Computed values

- Ni2ZrGe2 (I4/mmm), (100) surface, 3.8 Å film: HSE06 calculated electronic band gap 0.0 eV
- tetragonal Fe2PtNi(100) surface (I-4m2), film thickness 5.5 Å: HSE06 calculated electronic band gap 0.0 eV
- trigonal Cs2PtF6(11-20) surface (P-3m1), film thickness 9.3 Å: HSE06 calculated electronic band gap 4.4 eV
- orthorhombic TaMo5Ir6 (Pmm2): PBEsol calculated electronic band gap 0.0 eV
- monoclinic Cd2Sn2PAs3 (C2): WC calculated electronic band gap 0.0 eV
- GaAl4PAs4 (Imm2): r2SCAN+D3(BJ) calculated electronic band gap 1.8 eV
- tetragonal Sn2PbCdS4 (P4/mmm): LAK calculated electronic band gap 0.0 eV
- hexagonal CsMgI3(10-10) surface (P6_3/mmc), film thickness 21.1 Å: r2SCAN calculated electronic band gap 3.8 eV [measured: bulk CsMgI3 (CsNiCl3 type, P63/mmc): band gap = 4.8 eV (approximate value)]
- trigonal Ir3Si2(11-20) surface (P-3m1), film thickness 4.0 Å: LDA calculated electronic band gap 0.0 eV
- trigonal SnB2O3F2 (P31m): optB86b-vdW calculated electronic band gap 4.6 eV [measured: band gap = 5.1 eV (powder, UV-vis reflectance)]
- C49 TiSi2(110) surface (Cmcm), film thickness 17.0 Å: HSE12s calculated electronic band gap 0.0 eV [measured: bulk TiSi2 (C49, Cmcm): band gap = 0 eV (metallic, no gap)]
- TaNO (I41md), (100) surface, 7.8 Å film: HSEsol+SOC calculated electronic band gap 3.0 eV [measured: bulk TaNO (P21/c): optical gap = 2.4 eV (at an unstated temperature, by diffuse reflectance)]